Crystal, Symmetry, Functional, Volume per atom [Å³ per atom], experiment
triclinic Ga3V4Si5, P1, PBEsol, 15.1, -
rhombohedral Cr2Ti2C3N, R-3m, r²SCAN, 9.0, -
monoclinic Cd2Si2PAs3, C2, PBEsol, 23.0, -
trigonal Sn2SrTe3, P-3m1, PET-OMat-S (machine-learned potential), 34.9, -
tetragonal Bi2Ca3Sr2O2, P-4m2, r²SCAN, 26.3, -
orthorhombic Rh5La2B4, Fmmm, MACE-MPA-0 (machine-learned potential), 14.5, volume = 14.17 Å³/atom (diffraction)
triclinic Hg3AsPCl2, P1, r²SCAN+D3(BJ), 27.6, -
Mn2ZnO6, P-31m, PBEsol, 9.5, -
SrMgBiI, R-3m, SevenNet-0+D3(BJ) (machine-learned potential), 36.2, -
monoclinic WMo2La3N6, C2/m, PET-OMAD-S (machine-learned potential), 14.3, -
orthorhombic HfSc3, Pmmn, HSE06, 24.3, -
tetragonal CuRh3, I4/mmm, PBEsol, 13.1, -
RhPtNiAl3, P4mm, SevenNet-0 (machine-learned potential), 13.5, -
trigonal ScSiTe3, P-31m, rev-vdW-DF2, 30.2, -
Cs3BAs2, C2/c, MS0, 40.7, -
monoclinic HfSTe, P2/m, rev-vdW-DF2, 26.1, -